With HSE06+D3(BJ), we obtain for TiPt2Se4Te2 in P-3m1, No. 164 (-1% uniaxial deformation along [11-20]) a calculated electronic band gap of 0.0 eV.
With r²SCAN, we obtain for Zn2GeO4 in I-42d, No. 122 (at p = 9 GPa) a lowest zone-centre optic mode frequency (negative when imaginary) of 73.09 cm^-1, an average electronic part of the relative permittivity of 3.597, a n∞ (orientational average) of 1.897 and a double refraction (ne − no) of -0.021. In experiments on Zn2GeO4 (hexagonal, R-3) at ambient pressure, the refractive index is 1.769 (at 589 nm, in the basal plane).
With HSE, we obtain for Ca2Se3 in I41md, No. 109 an atomic volume of 25 A^3/atom.
Calculations on ZrAs in R3m, No. 160 with r²SCAN yield an atomic volume of 20 A^3/atom. In experiments on ZrAs (P63/mmc), the volume is 20.16 Å³/atom (diffraction).
With r²SCAN, we obtain for Y2Mn2IrRuGe4 in C222, No. 21 a D_calc of 8.324 g cm⁻³, an avg. NN distance rNN of 2.587 angstrom, an a-axis lattice constant of 5.689 angstrom, a b-axis length of 10.75 angstrom, a cell length c of 5.686 angstrom and a mean Ru–neighbor distance (4 nearest neighbors) of 2.451 angstrom.
With PET-OMat-S (machine-learned potential), we obtain for Pt7Cu in Fm-3m, No. 225 a lowest zone-centre optic mode frequency (negative when imaginary) of 72.51 cm^-1.
With GGA-PBEsol, we obtain for ZrRuAl in P-62m, No. 189 an a-axis lattice constant of 7.250 angstrom, a cell length c of 3.294 angstrom, a D_calc of 7.287 g cm⁻³ and an avg. NN distance rNN of 2.649 angstrom.
Calculations on TaZr2MoP4 in Pmm2, No. 25 with HSE yield an electronic density of states near the Fermi level (within about 0.2 eV) of 0.353 states/eV per atom.